How well do first-principles methods describe MnRhBi3 (Cmmm)?

Debye temperature
- calculated, r²SCAN+rVV10: 126 K
- measured: 107 K (orthorhombic layered, calorimetric, low-temperature heat capacity)